* CrMo₈W (No. 2): HSEsol theoretical Eg 0.00 eV
* NaAlSe2 (C2), -2.4% uniaxial strain along [010]: HSE theoretical Eg 3.67 eV
* CaPd5Si (P4/mmm): LDA (VWN) theoretical Eg 0.00 eV
* AlMoNiRu (No. 216): HISS theoretical Eg 0.00 eV
* I₄InK₂Na (No. 10), -0.75% strain applied along the [010] axis: HSE theoretical Eg 3.48 eV
* Si-III, under an applied pressure of 4 GPa: DFT-LDA theoretical Eg 0.00 eV [measured: Si (Ia-3) at ambient pressure: band gap = 0.03 eV (far-infrared transmission)]
* Al₃As₂N (No. 119): M06-SX theoretical Eg 1.19 eV
* Br₆TiY (No. 146): PBEsol+DMFT theoretical Eg 0.76 eV
* RbKPtH2 (R3m): HISS theoretical Eg 3.25 eV
* Au₂PdZn₂ (No. 166), biaxial ε∥ = -1%, (0001) plane: HSE theoretical Eg 0.00 eV
* beta-BeO: r²SCAN0 theoretical Eg 10.36 eV [measured: BeO (P63mc): band gap = 10.6 eV]
* CNb₂Si (No. 25), fixed W₂CSi cell: HSE12+SOC theoretical Eg 0.00 eV
* AlAsGa₂P₂ (No. 119): HSE theoretical Eg 2.14 eV
* Ag₃Ca₂La (No. 123), fixed Ca₂Mg₃La cell: HSE theoretical Eg 0.00 eV
* NbPdWZr (No. 71), -2% strain applied along the [010] axis: OFR2 theoretical Eg 0.00 eV
* antifluorite Mg₂Si, applied [001]–[110] shear of +4.5%: DFT-LDA theoretical Eg 0.00 eV [measured: unstrained Mg2Si (Fm-3m): band gap = 0.77 eV (extrapolated to 0 K)]
* CdInPSe (No. 160), -4.5% uniaxial deformation along [0001], cell otherwise fixed: HSE theoretical Eg 1.36 eV
* corundum O₃V₂ (No. 167), biaxial ε∥ = -3%, (101̄0) plane: PBEsol+SOC theoretical Eg 0.00 eV [measured: unstrained O3V2 (phase not stated): band gap = 0.6 eV (approximate, insulating phase below about 150 K)]
* SnSiO4 (I-4): HSE theoretical Eg 5.24 eV
* FrI₂K (No. 166), biaxial ε∥ = -1.5%, (0001) plane: DFT-LDA theoretical Eg 3.27 eV
* Ag₂CdSe₄Si (No. 121): LDA (VWN) (remark: doubtful: the gap is so narrow that the bands may be crossed or inverted) theoretical Eg 0.13 eV
* InO₄V (No. 30), fixed InNbO₄ cell: HSE theoretical Eg 3.43 eV
* MgPd₃Sc₂ (No. 123), +1.2% strain applied along the [110] axis: GGA-PBEsol theoretical Eg 0.00 eV
* Ca4Bi6O13 (Amm2), at 20 GPa: HSE theoretical Eg 2.59 eV [measured: Ca4Bi6O13 (Amm2) at ambient pressure: band gap = 2.82 eV (powder, diffuse reflectance)]